Computed values

r²SCAN+D3(BJ) run on rhombohedral CdGa2Te4 (R-3m, no. 166), fixed MgGa2Te4 cell (remark: without LO-TO splitting) finished: ω_max(Γ) = 263 cm-1; vs experiment: unstrained CdGa2Te4 (I-4): highest zone-centre phonon 234 cm⁻¹ (Raman scattering)
PET-OMat-S (machine-learned potential) run on trigonal SnGeC (P3m1, no. 156) finished: lowest optical phonon frequency at Γ (imaginary shown as negative) = -291.8 cm-1
HSE06 run on hexagonal VWSe2Te2 (P-6m2, no. 187) finished: calculated bandgap energy = 0.5 eV
r2SCAN run on In3Ga2P3Bi2 (R3m) (remark: without LO-TO splitting) finished: ω_max(Γ) = 374 cm-1
r2SCAN run on WTaAl6 (C2/m) finished: density of electronic states g(E) within roughly 0.2 eV on either side of the Fermi level = 0.369 states/eV per atom
rVV10 run on rhombohedral Na2RuBr6 (R-3, no. 148) finished: length of lattice vector a = 7.052 Å, c = 17.25 Å, D_calc = 4.202 g/cm^3, mean nearest-neighbour distance = 2.624 Å
rMS-RPBEl run on trigonal Al2BP2As (P3m1, no. 156), under biaxial strain of -0.5% in the (10-10) plane finished: strain energy = 0.638 meV atom⁻¹, mean in-plane stress σ_∥ (positive = tensile) = -1.070 GPa
PBEsol run on hexagonal Ta2Hf2MoP5 (P-6m2, no. 187) finished: B_0 = 185 GPa
HISS run on B3Al2N3P2 (R3m) finished: V/N = 10 Å3/atom
r²SCAN+D3(BJ) run on NOClF4 (I4cm), at 3 GPa (remark: without LO-TO splitting) finished: ω_max(Γ) = 2295 cm-1
PBEsol run on tetragonal PtPdCuSn (I-4m2, no. 119) finished: lowest optical phonon frequency at Γ (imaginary shown as negative) = 80.84 cm-1, phonon resistivity ρ_ph perpendicular to c at T = 300 K = 10.01 μΩ cm, ρ_ph(300 K) along c = 5.054 μΩ cm, EPC constant λ = 0.293, electron MFP at 300 K = 16.24 nm
r2SCAN run on tetragonal Sr4PbS5 (I4/m, no. 87) (remark: doubtful) finished: electron effective mass m* = 0.46 mₑ
LDA run on ScIn2N3 (Immm) finished: electron effective mass m* = 0.13 mₑ
LDA run on tetragonal BaSrCa2P2O (I4mm, no. 107), uniaxial [001] strain of +1%, laterally clamped finished: calculated bandgap energy = 0.6 eV
HSE06 run on Ca5MgLa4 (P2/m) finished: calculated bandgap energy = 0.0 eV
r²SCAN+SOC run on CaLu2SbN (P4/mmm), on the lattice of CaLa2SbN finished: density of electronic states g(E) within roughly 0.2 eV on either side of the Fermi level = 0.879 states/eV per atom
PBEsol run on cubic SiGe (I213, no. 199) finished: density of electronic states g(E) within roughly 0.4 eV on either side of the Fermi level = 0.189 states/eV per atom
r2SCAN run on Mg2Pd3Sb (P-3m1), -2.4% biaxial strain in the (0001) plane finished: strain along the (0001) plane normal = 2.053 %
PBEsol run on tetragonal Cu2CaSiSe4 (I-42m, no. 121) finished: lowest optical phonon frequency at Γ (imaginary shown as negative) = 24.14 cm-1
N12-SX run on tetragonal CuGa3As2Se2 (P-4m2, no. 115) finished: calculated bandgap energy = 1.0 eV
r2SCAN run on tetragonal In4AlPAs4 (I-4m2, no. 119) finished: formation energy = -0.4 eV/atom
PBEsol run on Cs3RbTe2 (P-4m2) (remark: without LO-TO splitting) finished: ω_max(Γ) = 80 cm-1
HSE12s run on TaRuGe (P-6m2) finished: V/N = 15 Å3/atom
r2SCAN run on monoclinic Cd4Zn2Se3STe2 (C2, no. 5) finished: formation energy = -0.7 eV/atom